Computed values

r²SCAN run on barium ruthenium trioxide (BaRuO₃) (space group #150) finished: maximum magnetic moment on an individual atom = 0.69 μB, saturation magnetisation μ_0M_s = 0.00 T, min(E_non-FM) − EFM = -29 meV per magnetic atom; vs experiment: BaRuO3 (3C cubic perovskite, Pm-3m): saturation moment per atom = 0.16 μB
r²SCAN run on V₅S₆ (space group #163) (remark: the magnetic order is undecided) finished: maximum magnetic moment on an individual atom = 2.11 μB, saturation magnetisation μ_0M_s = 0.13 T, min(E_non-FM) − EFM = -139 meV per magnetic atom
r²SCAN run on SmGaN(210) surface (space group #129) finished: work function Φ = 2.83 eV
r²SCAN run on BaMgGeO₄ (space group #173) finished: cell volume per atom = 15.9 Å³/atom
r2SCAN+U run on Na₄Ni₅Nb₂O₁₂ (space group #3), neutral nickel-site vacancy finished: total magnetic moment difference (cell with one vacancy minus perfect cell) = 0.00 μB
r²SCAN run on Lu₂Hf₃ (space group #10) finished: density ρ = 11.86 g cm⁻³, decomposition energy (negative if stable) = 42 meV atom⁻¹, cohesive energy of the solid = 5.51 eV/atom, D(EF) = 0.78 per eV per atom
r²SCAN run on Sr₄La₁₂Ni₁₆Sn₂₉Sb₃ (space group #35) (remark: −0.30 eV on another face) finished: ΔE_H* (r2SCAN) = -0.83 eV
r²SCAN run on ScTa₂₄As₁₆S₁₆ (space group #6), species: O2 finished: energy released on O₂ uptake = 7.95 eV per molecule, O₂ uptake by weight in the first reaction step = 1.0 %
HSE06+D3 run on cadmium indium selenide (CdIn₂Se₄) (space group #166) finished: net magnetization = 0.00 μB/atom
the study of a defect (r2SCAN+rVV10, against HSE06's band edges) run on Sc₂Sn₃Br₁₂ (space group #11), indium at the tin position finished: dopant E_form (mid-gap Fermi level) = 0.38 eV
r²SCAN run on Sr₂Pd₂Al (space group #43), neutral palladium-site vacancy finished: total magnetic moment difference (cell with one vacancy minus perfect cell) = 0.00 μB
r2SCAN+DMFT at 600 K, paramagnetic run on CsMnN₂ (space group #64), double counting: following, kelvin: 600 finished: computed paramagnetic-phase band gap from dynamical mean-field theory = 0.0 eV, ratio of the DMFT effective mass to the band mass = 1.20
r²SCAN run on Cr₃Te₂Se₂ (space group #12) finished: cell volume per atom = 22.9 Å³/atom
rev-vdW-DF2 run on Ti₃HCl₅ (space group #8) finished: E_form = -1.44 eV/atom
RPBE run on Lu4BiSb3 (space group Pm-3m), (100) surface, slab: large finished: E_ads(H) from RPBE = 0.83 eV, DFT-RPBE CO adsorption energy = -0.53 eV, RPBE ΔΔE_ads (H − CO) = 1.35 eV
HSE06 run on Rb17BaMg9OF35 (space group I4mm) finished: computed E_gap = 5.08 eV
r²SCAN run on Re₂Fe (space group #139) finished: maximum magnetic moment on an individual atom = 2.91 μB, saturation magnetisation μ_0M_s = 0.93 T, absolute DOS spin polarization at EF = 5 %, min(E_non-FM) − EFM = 6 meV per magnetic atom
r²SCAN run on Ni3S8 (space group R-3) (remark: the magnetic order is undecided) finished: maximum magnetic moment on an individual atom = 1.10 μB, saturation magnetisation μ_0M_s = 0.07 T, absolute DOS spin polarization at EF = 27 %, min(E_non-FM) − EFM = -25 meV per magnetic atom
r2SCAN+rVV10 run on NaLi₂Sr₈Cu₂Si₄I₂Cl₃ (space group #166) finished: bulk elastic modulus = 34 GPa
r²SCAN run on Zr₆Cu₃Bi₂Sb₇ (space group #115) finished: net magnetization = 0.00 μB/atom
r²SCAN run on Ca2ZnGe2O7 (space group P-421m) finished: cell volume per atom = 13.6 Å³/atom; vs experiment: volume = 13.66 Å³/atom (diffraction)
r2SCAN+rVV10 run on Ta₂NiS₆ (space group #9) finished: density ρ = 5.80 g cm⁻³, decomposition energy (negative if stable) = 16 meV atom⁻¹, cohesive energy of the solid = 5.42 eV/atom, D(EF) = 0.09 per eV per atom
PET-MAD, on structures that it relaxed and DFT didn't run on Sr₃Ca₂As₃(0001) surface (space group #193) (remark: on (0001), N next to Ca and Sr, H to As) finished: E_ads(dissociated NH₃, adjacent fragments, MLIP//MLIP) = -0.70 eV
RPBE run on Zr₃NiBi₇(100) surface (space group #62) finished: E_ads(H) from RPBE = 0.20 eV
r²SCAN run on YAuO₂ (space group #194) finished: G = 28 GPa, Young's modulus E = 78 GPa
r²SCAN run on AgBi₂CuCl₈ (space group #13) finished: density ρ = 4.95 g cm⁻³, decomposition energy (negative if stable) = 27 meV atom⁻¹, cohesive energy of the solid = 2.73 eV/atom
PBEsol run on Re₅IrAl₇(001) surface (space group #107) finished: γ_surf = 1.80 J m⁻²
r²SCAN run on HfTaAuN (space group #164) finished: E_form = -0.93 eV/atom
r²SCAN run on Lu₃Y₃Ni₂ (space group #38) finished: E_form = -0.19 eV/atom
r²SCAN run on Hf2Zn2GeSi (space group C2/m) finished: computed E_gap = 0.00 eV
HSE06 run on Li6MgTe4 (space group P42/nmc) finished: computed E_gap = 3.33 eV
HSE06 run on MgInO(PO₄) (space group #2) finished: computed lowest direct bandgap = 5.18 eV, computed Eg^SOC = 5.18 eV